crystal  space group  observed  theory  remark  formation energy per atom [eV atom⁻¹]
LaRe3Si2  P6/mmm  -  r2SCAN meta-GGA  doubtful: it includes the strain energy of another functional's geometry  -0.25
VCr7N8  P3m1  -  SevenNet-0 (machine-learned potential)  doubtful  -0.64
NiFeCo  I4mm, tetragonal  -  GGA-PBE  -  0.00
Sn2SbTaO6  Pmm2, orthorhombic  -  GGA-PBE  doubtful: it includes the strain energy of another functional's geometry  -1.47
NaCrMo2O8  C2/c, monoclinic  -  PBE+U  -  -2.14
HfGeO4  P-4m2, tetragonal  -  GGA-PBE  -  -2.29
hexagonal K3Sb  -  formation enthalpy -180 kJ/mol (298 K, thermochemical tables)  GGA-PBEsol  doubtful: it includes the strain energy of another functional's geometry  -0.41
CsSb  F-43m  -  revTPSS  doubtful: it includes the strain energy of another functional's geometry  0.73
LaTiSO6  P312, trigonal  -  r2SCAN meta-GGA  doubtful: it includes the strain energy of another functional's geometry  -2.41
Sn5ZnO6  P-3m1, trigonal  -  GGA-PBE  doubtful: it includes the strain energy of another functional's geometry  -0.81
Co4InGa  P-6m2, hexagonal  -  PET-OMat-S (machine-learned potential)  -  0.16
Cu2FeO3  Pc, monoclinic  -  PBE+U  -  -1.12
BaSrMn2O6  Fm-3m, cubic  -  GGA-PBEsol  not the ground state  -2.28
Ga2NP  R3m, rhombohedral  -  GGA-PBE  -  -0.18
Ga3InN4  C2/m, monoclinic  -  GGA-PBEsol  doubtful: it includes the strain energy of another functional's geometry  -0.04
Rb2CdSe2O6  R-3m  -  GGA-PBEsol  doubtful: it includes the strain energy of another functional's geometry  -1.33
PtFeCo3Ni3  P4mm, tetragonal  -  MACE-MPA-0 (machine-learned potential)  -  -0.04
MnBi2O6  P42/mnm  -  PBE+U  -  -1.51
La2GaInO6  P4/mmm, tetragonal  -  MACE-MPA-0 (machine-learned potential)  -  -2.55
InGaAs2  P3m1, trigonal  -  GGA-PBEsol  -  -0.22
μ-Ta7Fe6  -  -  GGA-PBEsol  -  -0.21
Pb2CdS3  P-3m1, trigonal  -  DFT-LDA  -  -0.67
GeSi4C5  Cm, monoclinic  -  PET-MAD-S 1.6 (machine-learned potential)  -  -0.20
Au12Sn3Sb  Pmm2, orthorhombic  -  DFT-LDA  doubtful: it includes the strain energy of another functional's geometry  -0.03